Formula	Symmetry	System	Method	Remark	Result	lab value
CoNiPt$_2$	Pmmm	-	MACE-MPA-0 (machine-learned potential)	-	lowest ω$_{opt}$(Γ) (< 0 if imaginary) 82.28 1/cm	-
baddeleyite-type O$_2$Ti	P2$_1$/c	-	PBEsol	-	average volume per atom 9.6 Å3/atom	volume 8.68 Å³/atom (diffraction)
InN	F-43m	+1% biaxial strain in the (111) plane	PET-MAD-S 1.6 (machine-learned potential)	without LO-TO splitting	highest Γ-point phonon frequency 453 1/cm	InN (F-43m): highest zone-centre phonon 457 cm⁻¹ (film, Raman scattering)
SnO2	P6222	-	rigid-ion Morse (force field)	-	ΔE relative to Fddd -12.22 meV per atom	-